Calculated properties

half-Heusler ZrPdSn | SCAN0 | atomic volume: 20.9 Å^3/atom; vs measured: volume = 21.05 Å³/atom (diffraction)